| Formula | Symmetry | System | Functional | Remark | V/N [Å³/atom] | experiment |
|---|---|---|---|---|---|---|
| cubic vanadium | Im-3m | (110)-plane biaxial strain: +1.5% | PBEsol | - | 13.1 | unstrained V (Im-3m): volume 13.78 Å³/atom (diffraction) |
| tetragonal WSiC2 | P-4m2 | - | PBEsol | - | 11.6 | - |
| tetragonal lanthanum oxychloride | P4/nmm | at 3 GPa | PBEsol+D3 | - | 18.1 | LaOCl (P4/nmm) at ambient pressure: volume 19.46 Å³/atom (diffraction) |
| cubic boron phosphide | - | at 12 GPa | PBEsol | - | 10.8 | BP (F-43m) at ambient pressure: volume 11.77 Å³/atom (diffraction) |
| trigonal HfZrCAs | P3m1 | - | r2SCAN | - | 16.2 | - |
| hexagonal AgCuAl2 | P-6m2 | - | EAM (force field) | doubtful: it relaxed to a cell whose proportions differ from the given one's by over 8% | 15.6 | - |
| cubic TiSi3Ru4 | Im-3m | - | PET-OMAD-S (machine-learned potential) | - | 12.6 | - |
| magnesium aluminate spinel | Fd-3m | (001)-plane biaxial strain: -1.5% | TPSS | - | 9.5 | unstrained MgAl2O4 (Fd-3m): volume 9.87 Å³/atom (diffraction) |
| tetragonal NiOsAl2 | P4/mmm | - | PBEsol | - | 12.7 | - |
| cubic calcium fluoride | - | - | PBEsol+D3(BJ) | - | 13.0 | volume 13.59 Å³/atom (diffraction) |
| trigonal Ti3WAl2C2 | P3m1 | - | PET-MAD-S 1.6 (machine-learned potential) | - | 13.6 | - |
| Sc2GaC2 | I4/mmm | - | AM05 | - | 13.4 | - |
| rhombohedral sodium yttrium sulfide | R-3m | at 0.5 GPa | PBEsol | - | 21.8 | NaYS2 (R-3m) at ambient pressure: volume 22.49 Å³/atom (302 K, diffraction) |
| trigonal MgZnO2 | P3m1 | (0001)-plane biaxial strain: +1.5% | rigid-ion Morse (force field) | - | 11.9 | - |
| cubic TiWMoAl | F-43m | - | LDA | - | 14.9 | - |
| Be2C | Fm-3m | at 5 GPa | PBEsol | - | 6.5 | Be2C (Fm-3m) at ambient pressure: volume 6.77 Å³/atom (diffraction) |
| cubic zinc selenide | - | at 1 GPa | Stillinger-Weber (force field) | - | 22.4 | ZnSe (F-43m) at ambient pressure: volume 22.76 Å³/atom (diffraction) |
| trigonal CdZnS2 | P3m1 | - | PET-OMAD-S (machine-learned potential) | - | 21.9 | - |
| sphalerite-type cadmium telluride | - | (001)-plane biaxial strain: +1% | Stillinger-Weber (force field) | - | 34.3 | unstrained CdTe (F-43m): volume 34.01 Å³/atom (diffraction) |
| tetragonal lithium calcium silicate | I-42m | - | RPBE | - | 11.0 | volume 10.33 Å³/atom (diffraction) |
| trigonal AlAg | P3m1 | - | EAM (force field) | doubtful: it relaxed to a cell whose proportions differ from the given one's by over 8% | 16.9 | AlAg (R-3m): volume 17.18 Å³/atom (diffraction) |
| CaCl2 | Fm-3m | - | LDA | - | 23.2 | CaCl2 (Pnnm): volume 28.09 Å³/atom (diffraction) |
| trigonal Sc2GaN3 | P-3m1 | - | PBEsol | - | 10.6 | - |
| ZB gallium arsenide | - | -1.5% uniaxial deformation along [110] | PBEsol | - | 22.5 | unstrained GaAs (F-43m): volume 22.59 Å³/atom (diffraction) |
| BeSO4 | I-4 | +1% biaxial strain in the (001) plane | LDA | - | 11.4 | unstrained BeSO4 (I-4): volume 11.59 Å³/atom (diffraction) |
| hexagonal MoWC2 | P-6m2 | - | WC | - | 10.3 | - |
| rhombohedral BTO | R3m | -3% uniaxial deformation along [0001] | PBE | - | 13.1 | unstrained BaTiO3 (R3m): volume 12.83 Å³/atom (diffraction) |
| hexagonal ZrHfC2 | P-6m2 | - | PET-OMAD-S (machine-learned potential) | - | 12.4 | - |
| AlB2-type molybdenum diboride | - | - | MACE-MPA-0 (machine-learned potential) | - | 8.8 | volume 8.36 Å³/atom (diffraction) |
| cubic rhenium | Fm-3m | - | r2SCAN | - | 14.8 | Re (P63/mmc): volume 14.71 Å³/atom (diffraction) |
| tetragonal CoRuAl2 | P4/mmm | (1,1) superlattice | PBE | - | 12.7 | - |
| antifluorite Na2S | Fm-3m | - | PBEsol | - | 22.9 | volume 23.39 Å³/atom (diffraction) |